Simulation summary

Q: What does PBE+D3(BJ) give for CdMgTe2 (P3m1) (-0.8% biaxial strain in the (0001) plane)?
A: The m_e* is 0.12 m_e.

Q: What does optB88-vdW give for monoclinic CoCu3Al8 (C2)?
A: The average DOS within approximately ±0.4 eV of the Fermi level is 0.389 states/eV per atom.

Q: What does PET-OMat-S (machine-learned potential) give for NbW3C2N2 (Pmm2) (-1% biaxial strain in the (001) plane)?
A: The strain energy E_s is 5.459 meV per atom and the mean in-plane stress (negative in compression) is -8.292 GPa.

Measurements on BN (P-6m2) at ambient pressure find an optical gap of 6.04 eV (deep-UV cryogenic micro-photoluminescence of the exciton).
Task: estimate the GW (G0W0@PBE) result for BN (P-6m2) (at 1.5 GPa).
Answer: calculated VBM–CBM gap 6.00 eV

Task: estimate the PBEsol result for orthorhombic InLi2F3 (Immm) (at 4.5 GPa).
Answer: average volume per atom 11.4 Å³/atom

Task: estimate the GFN1-xTB (tight binding) result for monoclinic B6N5As (Cm) (remark: doubtful).
Answer: m_e* 2.70 m_e

In experiments on unstrained Pd (Fm-3m), the volume is 14.71 Å³/atom (diffraction).
Q: What does GFN1-xTB (tight binding) give for cubic Pd (Fm-3m) (-1% biaxial strain parallel to (001))?
A: The average volume per atom is 15.8 Å³/atom.

When CdSiAs2 (I-42d) is measured, the band gap is 1.55 eV (chalcopyrite, at Γ).
Task: estimate the HSE06@PBE result for chalcopyrite CdSiAs2.
Answer: calculated lowest direct bandgap 1.013 eV

Q: What does PBEsol give for trigonal CdZnTe2 (P3m1)?
A: The theoretical density is 5.846 g/cm³, the mean NN distance is 2.673 angstrom, the unit-cell edge length a is 4.410 angstrom, the unit cell dimension c is 7.302 angstrom and the average nearest-neighbor distance at the 4-coordinate Te site is 2.716 angstrom.

Q: What does r2SCAN+rVV10 give for orthorhombic Ta2WMo3 (Amm2) (under +6.75% shear between [001] and [100])?
A: The calculated VBM–CBM gap is 0.00 eV.

Experimentally, W (Im-3m) has a shear modulus of 161 GPa (polycrystal, 293 K), a Young's modulus of 411 GPa (bcc), a C11 of 523.3 GPa (single crystal, 298 K), a C12 of 204.5 GPa (single crystal, 298 K), a C44 of 151 GPa (bcc, single crystal, 298 K) and a Poisson's ratio of 0.28 (polycrystal, 295 K).
Q: What does GFN1-xTB (tight binding) give for W (Im-3m)?
A: The G_VRH is 137.7 GPa, the isotropic Young's modulus in the Voigt–Reuss–Hill (VRH) scheme is 355.7 GPa, the c11 is 423.0 GPa, the c12 is 214.8 GPa, the c44 is 166.1 GPa and the Poisson's ratio from the Hill-averaged bulk and shear moduli is 0.291.

Task: estimate the mBJ result for delafossite AgTaN2.
Answer: harmonic mean of the directional hole effective masses 0.427 m_e

Task: estimate the PET-OMAD-S (machine-learned potential) result for tetragonal RbGeBr2I (P4/mmm) (remark: without LO-TO splitting).
Answer: maximum zone-center phonon frequency (no LO-TO splitting) 75 1/cm

Q: What does PBEsol give for GaAl2P3 (P3m1)?
A: The c33 is 168.8 GPa, the c44 is 42.16 GPa, the Poisson's ratio from the Hill-averaged bulk and shear moduli is 0.265, the H_V (empirical estimate) is 7.235 GPa, the v_L (polycrystal) is 7.136 km/s and the speed of sound (shear waves, polycrystal) is 4.034 km/s.

Task: estimate the PBEsol result for tetragonal SnSi3 (P-4m2) (biaxially strained by +2% in the (110) plane, cell otherwise fixed) (remark: without LO-TO splitting).
Answer: maximum zone-center phonon frequency (no LO-TO splitting) 431 1/cm

Task: estimate the PBE result for trigonal Sn2Ge5C (P3m1).
Answer: compression modulus 58 GPa

Experiment gives Cu (Fm-3m) at ambient pressure a volume of 11.58 Å³/atom (diffraction).
Task: estimate the SevenNet-l3i5 (machine-learned potential) result for cubic Cu (Im-3m) (at 9 GPa).
Answer: average volume per atom 11.3 Å³/atom

Q: What does PBE give for orthorhombic Ca3Mn2Ga2 (Pbcm)?
A: The unit-cell edge length a is 6.022 angstrom, the b lattice parameter is 8.120 angstrom and the unit cell dimension c is 13.63 angstrom.

Q: What does LDA give for monoclinic Ru2IrNi (P2/m) (at 20 GPa)?
A: The average DOS within approximately ±0.2 eV of the Fermi level is 1.091 states/eV per atom and the average band velocity magnitude at E_F is 4.264 10⁵ m/s.

Task: estimate the PBE result for monoclinic ScGaAl2N4 (Pm).
Answer: unit-cell edge length a 5.124 angstrom, b lattice parameter 3.245 angstrom, unit cell dimension c 5.698 angstrom, theoretical density 3.938 g/cm³, mean NN distance 1.927 angstrom and angle between the a and c axes of the conventional cell 90.10 °

When KNbO3 (Amm2) is measured, the volume is 12.94 Å³/atom (diffraction).
Task: estimate the PBEsol result for orthorhombic KNbO3 (Amm2) (initial structure: Pm).
Answer: average volume per atom 12.8 Å³/atom

Q: What does RPBE give for Al4HfZrC5 (R3m)?
A: The average DOS within approximately ±0.4 eV of the Fermi level is 0.152 states/eV per atom.

Task: estimate the PBE result for monoclinic NiAuIn2 (P2/m) (biaxially strained by +1.5% in the (100) plane, cell otherwise fixed).
Answer: average DOS within approximately ±0.4 eV of the Fermi level 0.396 states/eV per atom and mean in-plane stress (negative in compression) 2.612 GPa

Task: estimate the WC result for monoclinic Bi4Se3Te3 (C2).
Answer: calculated lowest direct bandgap 0.493 eV

In the lab, SrF2 (Fm-3m) shows an electronic permittivity of 2.07 (fluorite).
Q: What does LDA give for fluorite-type SrF2?
A: The frequency of the lowest Γ-point optical mode (negative values denote imaginary frequencies) is 240.5 1/cm and the orientationally averaged electronic relative permittivity ε_r,∞ is 2.327.

Task: estimate the PBEsol result for orthorhombic RuPdZn2 (Pmm2) (+1% biaxial strain parallel to (010)).
Answer: average DOS within approximately ±0.2 eV of the Fermi level 0.728 states/eV per atom and average band velocity magnitude at E_F 3.558 10⁵ m/s

Q: What does SevenNet-0 (machine-learned potential) give for a 2D form of In4TeSeS2 (in-plane uniaxial ε = +2%, ⊥ shortest lattice translation, other dimensions kept constant)?
A: The strain energy E_s is 1.829 meV per atom and the uniaxial membrane stress (negative in compression) is 0.810 N/m.

Task: estimate the PBE0 result for hexagonal Rb6AuCuO2 (P-6m2).
Answer: calculated VBM–CBM gap 2.68 eV

Task: estimate the HSE06@PBE result for cubic NaSr2O6Br (Fm-3m) (cell parameters taken from NaSr2O6I).
Answer: calculated lowest direct bandgap 2.610 eV

Q: What does PBE give for orthorhombic FeSeS (Pmn21) (+1.2% biaxial strain parallel to (100))?
A: The calculated VBM–CBM gap is 0.50 eV.

Task: estimate the PBE+D3(BJ) result for hexagonal WReSe4 (P-6m2) (at 2 GPa) (remark: doubtful).
Answer: unit cell dimension c 12.49 angstrom

Q: What does EAM (force field) give for cubic Fe (Fm-3m) (+1.6% biaxial strain parallel to (001))?
A: The strain energy E_s is 1.209 meV per atom and the mean in-plane stress (negative in compression) is 0.761 GPa.